First-principles data

Formula  Symmetry  System  measured  Method  Remark  Theoretical VBM–CBM gap [eV]
CrCoFe6Pt2Ni6  Cm  -  -  GGA-PBEsol  doubtful  0.00
tetragonal TiFeN  P4/nmm  uudd state  -  sX-LDA  -  0.00
orthorhombic MgZnLa2Ge2  Immm  using the MgZnLa2Sn2 cell parameters  -  optB86b-vdW  -  0.00
CaGa4O7  C2/c  +2.4% uniaxial strain along [100]  -  HSE  -  4.46
monoclinic InAl2BN4  Cm  -  -  HSE06@PBE  -  3.28
rhombohedral BaMgZn2  R3m  uniaxial [0001] strain of -2%  -  HSE  -  0.00
GeSi3  P-4m2  -  -  HSE  -  1.08
ZrCo6Si6  P6/mmm  +3.38% shear strain between [1-100] and [0001]  -  r²SCAN  -  0.00
monoclinic C22H14N2  P21/c  at a pressure of 3 GPa  -  HSE06+D3(BJ)  -  2.65
orthorhombic LiCaCl3  Cmc21  -  -  r2SCAN+D3(BJ)  -  6.10
tetragonal Cd2SeTe  P4/nmm  -  -  HSE  -  0.00
zinc-blende HgSe  F-43m  +4.5% shear strain between [001] and [110]  unstrained HgSe (F-43m): band gap 0.0 eV (zero-gap material)  vdW-DF-cx  -  0.00
cubic ScAgIn2  Fm-3m  -  -  GGA-PBEsol  -  0.00
Ta2Ru4NiPt  P4/mmm  -  -  GGA-PBEsol  -  0.00
orthorhombic Pu  Fddd  +3.6% (010) biaxial strain  unstrained Pu (γ, orthorhombic, Fddd): band gap 0 eV (metallic, no gap)  DFT-LDA  -  0.00
trigonal Rh2Mg3  P-3m1  using the Rh2In3 cell parameters  -  LAK  -  0.00
CaAlF5  Immm  -  -  HSE  -  9.45
KCN  R3m  at 10 GPa  -  GGA-PBEsol  -  4.00
hexagonal BaAl2O4  P6322  uniaxial [0001] strain of +2.4%  BaAl2O4 (P63): optical gap 6.5 eV (roughly, at 10 K, by ultraviolet excitation spectroscopy, on a powder)  r²SCAN  -  4.56
orthorhombic HfZr3Mo2Si4  Amm2  +2% (001) biaxial strain  -  vdW-DF-cx  -  0.00
Ba3Fe2SnO9  P-3m1  -  -  M06-SX  -  0.00
rhombohedral CdPb7Te8  R3m  -  -  r²SCAN  -  0.53
Tl2Ti2O7  C2/m  on the lattice of In2Ti2O7  -  DD-r2SCANH  -  3.97
orthorhombic PbCd2Se2Te  Immm  -  -  PBEsol+D3(BJ)  -  0.00
Hf4Se7Te  P3m1  -  -  HSE06+D3(BJ)  -  0.00
orthorhombic Sc2GaSb  Cmcm  uniaxial [001] strain of -3.6%  -  HSEsol  -  0.00
tetragonal Ti2Ag  I4/mmm  -  -  HSE  -  0.00
1T-NbS2  -  at a pressure of 1 GPa  NbS2 (phase not stated) at ambient pressure: band gap 0 eV (a metal, no gap)  HSE06+D3(BJ)  -  0.00
rhombohedral Pb3Cd2Se5  R-3m  -  -  HSE  -  0.91
tetragonal Lu2MnIr4As3  P-4m2  -  -  PBEsol+DMFT  not the ground state  0.00
hexagonal NbPd3Ge2  P63/mmc  using the NbNi3Ge2 cell parameters  -  SOGGA  -  0.00
monoclinic Ir5Pt3Ni2  Cm  Cm atomic arrangement with 52% mixed pairs  -  r²SCAN  -  0.00